Calculated properties

Task: estimate the PBE+D3(BJ) result for BiInTa2Se8 (No. 3) (pressure: 1.5 GPa).
Answer: average volume per atom 23.8 Å³/atom

Q: What does GGA-PBE give for WMoN2 (Pmm2) (-1% uniaxial strain along [001])?
A: The average volume per atom is 10.2 Å³/atom.

Q: What does LDA give for Cu2TlSe2O10 (No. 12) (+1.5% equibiaxial strain in (001))?
A: The total energy per atom referenced to zero strain is 0.891 meV atom⁻¹ and the average in-plane normal stress (+ tensile, − compressive) is 0.702 GPa.

Task: estimate the HSE result for ordered CdTe0.25S0.75 (No. 215) (under uniaxial strain of +2.4% in the [111] direction, other dimensions fixed).
Answer: computed minimum direct band gap 1.357 eV

Task: estimate the revPBE+D3(BJ) result for ordered Sn0.5Ge0.5OS (No. 65) (pressure: 4 GPa).
Answer: average volume per atom 15.0 Å³/atom

Task: estimate the LDA result for Cu3Ge (Pm-3m).
Answer: density of states within about 0.2 eV of the Fermi energy 0.298 states/eV per atom and Fermi-surface average of vF 10.11 10⁵ m/s

Task: estimate the rSCAN result for Co3NiSn4 (No. 146) (remark: doubtful: it includes the strain energy of another functional's geometry).
Answer: formation energy 0.16 eV/atom

Task: estimate the MACE-MPA-0 (machine-learned potential) result for SnSi4C5 (Imm2) (-0.5% biaxial strain in the (001) plane).
Answer: total energy per atom referenced to zero strain 0.590 meV atom⁻¹ and average in-plane normal stress (+ tensile, − compressive) -1.637 GPa

Q: What does MACE-MPA-0 (machine-learned potential) give for Mg3BiPAs2 (No. 187)?
A: The second-order elastic constant C44 is 4.55 GPa, the Voigt-Reuss-Hill Poisson ratio ν_VRH is 0.390, the polycrystalline longitudinal sound velocity is 3.896 km/s, the transverse wave speed cT in a polycrystalline solid is 1.655 km/s and the θD from elastic constants is 179.6 K.

Q: What does SevenNet-0 (machine-learned potential) give for InGa3As3Bi (Amm2) (at 3 GPa)?
A: The average volume per atom is 26.0 Å³/atom.

Q: What does r²SCAN give for cuprite Cu2O (remark: without LO-TO splitting)?
A: The highest-frequency Γ mode without LO–TO splitting is 646 cm⁻¹.
In the lab, Cu2O (Pn-3m) shows a highest zone-centre phonon of 605 cm⁻¹ (cuprite, single crystal, infrared reflectance with Kramers-Kronig transformation).

Task: estimate the r²SCAN result for Ge9Sn2Si (No. 8).
Answer: density of states within about 0.4 eV of the Fermi energy 0.028 states/eV per atom

Q: What does rVV10 give for ordered Ta0.5Nb0.5S2 (No. 187) (+1.6% equibiaxial strain in (0001))?
A: The computed band gap is 0.00 eV.

Q: What does HSE03 give for a 2D sheet of ordered W0.5Mo0.5Te2 (under an in-plane biaxial strain of +1.2%)?
A: The E_vac − E_VBM is 5.05 eV.

Q: What does GGA-PBE give for Ba2LaTaO6 (No. 12)?
A: The direction-averaged hole mass mh (harmonic mean) is 1.803 m_e.

Q: What does PBE+D3(BJ) give for MoSSe (P-6m2) (+3.6% biaxial strain in the (0001) plane)?
A: The total energy per atom referenced to zero strain is 33.92 meV atom⁻¹ and the average in-plane normal stress (+ tensile, − compressive) is 7.940 GPa.